Pt4SiGe3 (Pm) (-0.5% biaxial strain in the (010) plane) was studied in DFT (PBEsol), where its atomic volume equals 15.8 Å^3/atom.
Within DFT-LDA, FeCo2NiB4 (#6) (biaxial ε_∥ = -2%, (010) plane) is found to have an atomic volume of 7.3 Å^3/atom.
Within DFT (PBE), CaMgHfGe2 (Cmmm) is found to have an atomic volume of 21.0 Å^3/atom.
As measured, TaO2 (I41/a) has a volume of 11.31 Å³/atom (diffraction). rutile-type TaO2 was studied in PET-OMat-S (machine-learned potential), where its atomic volume equals 11.9 Å^3/atom.
PbCdSSe (#156) (+1% [11-20] uniaxial strain) was studied in r2SCAN meta-GGA, where its atomic volume equals 25.1 Å^3/atom.
Within PBE+D3(BJ), InCu3O2 (#166) is found to have an atomic volume of 15.9 Å^3/atom.
In the lab, MnAuSb (F-43m) shows a volume of 21.58 Å³/atom (diffraction). Within DFT (PBEsol), C1b MnAuSb (remark: not the ground state) is found to have an atomic volume of 21.2 Å^3/atom.
Li2NbBiO6 (#146) (R3-ordered, unlike-pair fraction 50%) was studied in DFT (PBEsol), where its atomic volume equals 11.9 Å^3/atom.
Ba2AgSb (#225) (biaxial ε_∥ = +1.5%, (001) plane) was studied in optB88-vdW, where its atomic volume equals 37.8 Å^3/atom.
Within r2SCAN+rVV10, LiBiHf2O6 (#225) is found to have an atomic volume of 13.4 Å^3/atom.
In the lab, Rh (Fm-3m) at ambient pressure shows a volume of 13.75 Å³/atom (diffraction). Rh (6 GPa) was studied in DFT (PBEsol), where its atomic volume equals 13.3 Å^3/atom.
Ga4Ge3 (#12) was studied in DFT (PBE), where its atomic volume equals 20.2 Å^3/atom.
Within MACE-MPA-0 (machine-learned potential), Mg5ZnO6 (#65) is found to have an atomic volume of 9.7 Å^3/atom.
TiSi2O6 (#21) was studied in PET-OMat-S (machine-learned potential), where its atomic volume equals 16.0 Å^3/atom.
Al2SeS (#156) (P3m1-ordered, unlike-pair fraction 0%) was studied in r2SCAN+D3(BJ), where its atomic volume equals 23.2 Å^3/atom.
As measured, Ni3P (I-4) has a volume of 10.98 Å³/atom (diffraction). Ni3P (#221) was studied in DFT-LDA, where its atomic volume equals 10.0 Å^3/atom.
Within EAM (force field), L12 Ni3Pd (Pm-3m) is found to have an atomic volume of 12.0 Å^3/atom.
Within r2SCAN meta-GGA, V2MoRu (#225) (6 GPa) is found to have an atomic volume of 13.5 Å^3/atom.
Within PET-OMAD-S (machine-learned potential), Ga2Al4As3Sb3 (#8) (biaxial ε_∥ = -1.5%, (100) plane) is found to have an atomic volume of 25.3 Å^3/atom.
In6SbAs5 (P3m1) (-1% uniaxial strain along [0001]) was studied in DFT (PBEsol), where its atomic volume equals 29.1 Å^3/atom.
Mo2Ga3 (#83) was studied in DFT (PBEsol), where its atomic volume equals 14.9 Å^3/atom.
Within DFT (PBEsol), YAg2 (I4/mmm) is found to have an atomic volume of 20.5 Å^3/atom.
When SiO2 (P42/mnm) is measured, the volume is 7.77 Å³/atom (diffraction). Within DFT (PBE), stishovite (SiO2) (#136) is found to have an atomic volume of 8.1 Å^3/atom.
Within MACE-MPA-0 (machine-learned potential), Ti2Fe4InAs (R-3m) is found to have an atomic volume of 13.1 Å^3/atom.